Computed values

ZnHgCd2Se3S (space group Pmm2), (001)-plane biaxial strain: -2.4%
functional: HSE06
calculated minimum direct band gap: 1.090 eV
strain energy per atom: 5.376 meV atom⁻¹
mean in-plane normal stress in the tension-positive convention: -1.378 GPa

Cs2ThSnS4 (space group P2/m)
functional: HSE06
calculated minimum direct band gap: 2.290 eV

AlCuTe2 (space group I-42d), (100)-plane biaxial strain: -3%
functional: r²SCAN0
calculated minimum direct band gap: 2.944 eV
strain energy per atom: 12.90 meV atom⁻¹
mean in-plane normal stress in the tension-positive convention: -2.547 GPa
expt.: unstrained AlCuTe2 (I-42d): band gap = 2.06 eV

SnOs2Ti (space group Fm-3m)
functional: rSCAN
remark: doubtful: the gap is so narrow that the bands may be crossed or inverted
calculated minimum direct band gap: 0.795 eV

Zn2CdMgS4 (space group P-42m), (001)-plane biaxial strain: -2%
functional: MS2
calculated minimum direct band gap: 2.431 eV

CsH2I (space group Pmmn), (001)-plane biaxial strain: +0.8%
functional: evGW@r²SCAN
remark: doubtful: the differences between the cells may be largely numerical noise or rounding
calculated minimum direct band gap: 8.057 eV

Si3GeSn2 (space group P3m1), -2.25% biaxial strain in (0001), no Poisson relaxation
functional: r2SCAN
calculated minimum direct band gap: 0.315 eV

PbSiO4 (space group Cmmm)
functional: GW (G0W0@HSE06)
calculated minimum direct band gap: 1.852 eV

Cd3MgS2Se2 (space group R3m), at 4.5 GPa
functional: r²SCAN+D3(BJ)-ATM
calculated minimum direct band gap: 1.481 eV

AlYN2 (space group P2/m)
functional: GW (G0W0@HSE06)
calculated minimum direct band gap: 1.944 eV

Ti2Mg2SrO7 (space group Imm2), -3% strain along the [100] axis, no transverse cell relaxation
functional: PBEsol
calculated minimum direct band gap: 3.045 eV

Ba2H3Br (space group P-3m1), +4.5% shear deformation between [11-20] and [1-100]
functional: HSE06
calculated minimum direct band gap: 3.373 eV

Fr6Se2IBr (space group P-6m2)
functional: PBEsol
calculated minimum direct band gap: 1.461 eV

BFCl2 (space group Cmcm), at 1.5 GPa
functional: HSE06+D3
calculated minimum direct band gap: 6.813 eV

Zn2MgO3 (space group I4/mmm), (001)-plane biaxial strain: -0.8%
functional: B1WC
calculated minimum direct band gap: 4.204 eV
expt.: Zn2MgO3 (alloy, P63mc): band gap = 3.99 eV (film, optical transmission)

In4AlSb5 (space group I-4)
functional: HSE06
calculated minimum direct band gap: 0.651 eV

HgZnSeTe (space group P3m1), +3% biaxial strain in (001), no Poisson relaxation
functional: HSE06
calculated minimum direct band gap: 0.152 eV

defect chalcopyrite In2ZnTe4, in the CdIn2Te4 lattice
functional: DD-r²SCANH
calculated minimum direct band gap: 1.872 eV
expt.: unstrained In2ZnTe4 (I-4): smallest direct gap = 1.87 eV (reflectivity)

stannite HgCu2GeS4, +1.12% shear deformation between [001] and [110]
functional: HSE12s+SOC
calculated minimum direct band gap: 1.452 eV
strain energy per atom: 0.319 meV atom⁻¹
shearing stress (τ): 0.453 GPa
expt.: unstrained HgCu2GeS4 (high-temperature orthorhombic, Pmn21): band gap = 1.6 eV

AlKRbF5 (space group Pmmm), +1.5% shear deformation between [010] and [100]
functional: DD-RSH-CAM+SOC
calculated minimum direct band gap: 13.51 eV

GaBNAs (space group P-6m2), (0001)-plane biaxial strain: +0.5%
functional: HSE06+D3(BJ)
calculated minimum direct band gap: 0.630 eV

zinc-blende SiGe (space group F-43m)
functional: PBE0
calculated minimum direct band gap: 3.386 eV

Pb3MgSeTe3 (space group R3m)
functional: HSEsol
calculated minimum direct band gap: 1.534 eV

NbCsO3 (space group R3m)
functional: HSE06
calculated minimum direct band gap: 5.256 eV

Bi2S2Se (space group R-3m), uniaxially strained by -0.8% along [1-100]
functional: CAM-B3LYP
calculated minimum direct band gap: 4.216 eV

CaS2O6 (space group R3)
functional: HSE06+D3(BJ)
calculated minimum direct band gap: 7.595 eV
arithmetic mean of the Voigt and Reuss shear moduli: 5.93 GPa
Young's modulus (Voigt–Reuss–Hill average): 15.58 GPa
elastic constant C11: 42.12 GPa
elastic constant C12: 21.85 GPa
elastic constant C13: -1.23 GPa

AgBr3 (space group R-3m)
functional: rSCAN
calculated minimum direct band gap: 0.439 eV

LuBaO6Cl (space group P312)
functional: r²SCAN+D4
calculated minimum direct band gap: 1.739 eV

GeHfO4 (space group P21/c)
functional: HSE06
calculated minimum direct band gap: 4.447 eV

thortveitite-type Sc2Ge2O7
functional: EV93
calculated minimum direct band gap: 4.758 eV

CuAuF6 (space group R-3)
functional: LDA+U
calculated minimum direct band gap: 0.503 eV

PtSnS2Se2 (space group Imm2)
functional: HLE17
calculated minimum direct band gap: 1.124 eV